Formula  Space group  Case  experimental value  Functional  Remark  Volume [Å³/atom]
rock-salt magnesium telluride  -  -  MgTe (P63mc): volume = 32.42 Å³/atom (diffraction)  DFT-LDA  -  25.1
ordered Zr0.5Ti0.5Ge  Pmma  -  -  LAK  doubtful  18.2
C1 Hf3 N1 Zr3  P3  superlattice with a 1 + 1 repeat  -  PET-OMAD-S (machine-learned potential)  -  17.6
chalcopyrite MgGeSb2  -  -  -  DFT (PBEsol)  -  31.2
Ba1 O1 Sr1 Te1  Pma2  superlattice with a 2 + 2 repeat  -  DFT (PBEsol)  -  28.7
rock-salt KBr  Fm-3m  -  volume = 35.94 Å³/atom (diffraction)  WC  -  35.6
indium monosulfide (InS)  Pnnm  -  volume = 23.29 Å³/atom (diffraction)  vdW-DF3-opt1  doubtful: it relaxed to a cell whose proportions differ from the given one's by over 8%  23.3
B2 Cr1 V1  C2/m  superlattice with a 4 + 4 repeat  -  r2SCAN meta-GGA  -  8.6
MgSiAsP  P-4  2 + 2 superlattice  -  PET-MAD-S 1.6 (machine-learned potential)  -  22.2
Ti2AgAu  Pmm2  3 + 3 superlattice  -  DFT (PBEsol)  -  16.3
Ce1 Ir1 Si1  I41md  -  Ce1 Ir1 Si1 (P213): volume = 20.75 Å³/atom (diffraction)  r2SCAN meta-GGA  -  20.3
Al1 Nb1 W2  P4/mmm  -  -  PET-MAD-S 1.6 (machine-learned potential)  -  16.0